Benchmark for K2HgO2 (I4/mmm)

Volume. Calculations give 22.74 Å³/atom with MACE-MPA-0 (machine-learned potential), 21.12 Å³/atom with optB86b-vdW, 21.78 Å³/atom with hybrid DFT (HSE06), 21.86 Å³/atom with PBE+D3, 21.22 Å³/atom with DFT (r2SCAN), 22.61 Å³/atom with SevenNet-l3i5 (machine-learned potential), 21.67 Å³/atom with MACE-MPA-0+D3(BJ) (machine-learned potential), 22.7 Å³/atom with BLYP, 20.76 Å³/atom with PET-MAD-S 1.6+D3(BJ) (machine-learned potential), 20.97 Å³/atom with PET-OMAD-S (machine-learned potential), 20.96 Å³/atom with r2SCAN+D4, 22.48 Å³/atom with DFT (PBE), 19.65 Å³/atom with DFT (LDA) and 21.13 Å³/atom with DFT (PBEsol). In the lab it is 21.42 Å³/atom (diffraction).

Lattice constant a. Calculations give 3.892 Å with DFT (PBEsol), 3.997 Å with DFT (PBE) and 3.899 Å with DFT (r2SCAN). In the lab it is 3.92 Å (diffraction) and 3.928 Å (diffraction).

Lattice constant c. Calculations give 13.95 Å with DFT (PBEsol), 14.04 Å with DFT (r2SCAN) and 14.14 Å with DFT (PBE). Measurements give 13.88 Å (diffraction) and 13.974 Å (diffraction).